When wurtzite CdS (space group P6_3mc, hexagonal) (+1.5% equibiaxial strain in (0001), other strain components zero) is calculated with HSE06, the calculated minimum direct band gap is 2.066 eV. In the lab, unstrained CdS (P63mc) shows a band gap of 2.58 eV (at 1.3 K).
We ran PBEsol0 on beta-Si3N4 (space group P63/m) (at 4 GPa, started as P63/m) and found that its calculated minimum direct band gap is 6.716 eV. As measured, Si3N4 (γ, spinel, Fd-3m) at ambient pressure has a band gap of 5.05 eV (direct).
When Al2SrB2O7 (space group R32, rhombohedral) (with the lattice vectors of BaAl2B2O7) is calculated with PBEsol, the calculated minimum direct band gap is 4.476 eV.
We ran r²SCAN on HgZnTe2 (space group R3m) and found that its calculated minimum direct band gap is 0.247 eV.
When scheelite-type VYO4 (space group I4_1/a, tetragonal) is calculated with r2SCAN+rVV10, the calculated minimum direct band gap is 3.075 eV. Experiment gives VYO4 (I41/amd) a band gap of 3.7 eV (phosphor host, Eu activated).
We ran PBEsol on Hf2TiGeO8 (space group Cm) and found that its calculated minimum direct band gap is 3.101 eV.
We ran GW (G0W0 from PBE) on GaInB2N4 (space group P-42m, tetragonal) and found that its calculated minimum direct band gap is 2.727 eV.
When BaAl2HfO6 (space group Imm2) is calculated with LDA, the calculated minimum direct band gap is 3.732 eV.
When Zr2SrBaO6 (space group Cmmm, orthorhombic) is calculated with HSE06@PBE, the calculated minimum direct band gap is 5.272 eV.
We ran HSE06@PBE on SrC2N2S2 (space group C2/c) and found that its calculated minimum direct band gap is 5.085 eV.
When AlN (space group Fm-3m) (on the lattice of TiN) is calculated with WC, the calculated minimum direct band gap is 4.102 eV. Experimentally, AlN (F-43m) has a smallest direct gap of 5.93 eV (film, spectroscopic ellipsometry).
When SnHf2Ba3O9 (space group P4/mmm, tetragonal) is calculated with PBE, the calculated minimum direct band gap is 2.616 eV.